Computed values

| Crystal | Symmetry | System | Theory | Remark | Theoretical E_g [eV] | experimental value |
|---|---|---|---|---|---|---|
| AgCuHgSiS4 | I-4 | - | GW (G0W0 from r2SCAN) | - | 1.42 | - |
| chalcostibite copper antimony disulphide | - | structure from r2SCAN with the rVV10 vdW correction | G0W0 from PBE | - | 1.59 | optical gap 1.5 eV (surface oxidised to antimony oxide, optical measurements) |
| BaNiO2 | Cmcm | - | GW (G0W0 from r2SCAN) | - | 1.99 | - |
| PbVO2(SeO3)F | Pbca | at the r²SCAN equilibrium geometry | G0W0 from PBE | - | 4.71 | PbVO2(SeO3)F (orthorhombic): band gap 2.69 eV |
| zincblende cuprous chloride | F-43m | at the r²SCAN equilibrium geometry | G0W0 from HSE06 | - | 3.44 | band gap 3.3 eV |
| Ba3AgPdO6 | R-3c | - | HSE06 | - | 0.65 | - |
| Li3Fe2Cl8 | C2/m | - | HSE06 | - | 0.56 | - |
| caesium silver antimony chloride double perovskite | - | structure from r2SCAN with the rVV10 vdW correction | G0W0 from PBE | - | 2.74 | - |
| AgZn2GaSe4 | Pm | - | GW (G0W0 from HSE06) | - | 1.13 | - |
| Cu2AlCl6 | Ibam | - | HSE06 | - | 0.28 | - |
| BaLaCuSeS2 | Cmcm | - | GW (G0W0 from r2SCAN) | - | 2.48 | - |
| half-Heusler ErPtSb | - | - | GW (G0W0 from r2SCAN) | 4f levels left out | 0.41 | - |
| CsNiFe2Cl8 | C2/m | - | HSE06 | - | 0.52 | - |
| Ca3V2O3S4 | P63 | - | HSE06 | - | 1.92 | - |
| Fe2GeO4 | Fd-3m | on the r2SCAN+U structure | LC-ωPBE | - | 7.97 | optical gap 2.3 eV (spinel, single crystal, approximate, optical absorption edge) |
| zircon-type lutetium vanadate | I41/amd | at the r²SCAN equilibrium geometry | G0W0 from r2SCAN | - | 4.90 | band gap 3.79 eV (normal-incidence reflectance maximum) |
| BaSrAg2As2 | P-3m1 | - | GW (G0W0 from HSE06) | - | 0.77 | - |
| Ag2MoI4O14 | C2/c | at the r²SCAN equilibrium geometry | G0W0 from r2SCAN | - | 3.98 | - |
| AgCuAl2S4 | I-42m | - | GW (G0W0 from r2SCAN) | - | 2.88 | - |
| TlCe4S8 | C2/m | - | HSE06 | - | 1.17 | - |
| cubic silver(I) phosphate | - | at the r²SCAN equilibrium geometry | G0W0 from r2SCAN, plus r2SCAN's shift by spin-orbit coupling | - | 2.39 | - |
| monoclinic bismuth manganese trioxide | C2/c | - | PBE0 | - | 2.92 | band gap 0.9 eV (monoclinic distorted perovskite, powder, soft X-ray emission and absorption) |
| AgCuGa2Te2Se2 | C2 | - | GW (G0W0 from r2SCAN) | - | 1.29 | - |
| jeppeite (potassium hexatitanate) | - | at the r²SCAN equilibrium geometry | G0W0 from HSE06 | - | 5.01 | band gap 3.5 eV (powder) |
| CaYB | Cmcm | - | r²SCAN | - | 0.00 | - |
| rhodium triantimonide (RhSb3) | Im-3 | HSE06-optimized structure | G0W0 from HSE06 | - | 0.13 | - |
| Yb2SnTaO6 | C2/m | - | HSE06 | - | 0.25 | - |
| manganese tetraphosphide (MnP4) | Cc | - | GW (G0W0 from r2SCAN) | - | 0.87 | MnP4 (monoclinic 8-layer (8L), C2/c): band gap 0.28 eV (single crystal, thermal gap, twice the resistivity activation energy, resistivity vs temperature) |
| Mg2NiO4 | Imma | - | GW (G0W0 from r2SCAN) | - | 1.92 | - |
| LuCuO2 | P63/mmc | - | GW (G0W0 from r2SCAN) | - | 4.05 | - |
| KLiCuF6 | C2/m | - | HSE06 | - | 0.92 | - |
| Ca3PtO6 | R-3 | - | HSE06 | - | 0.65 | - |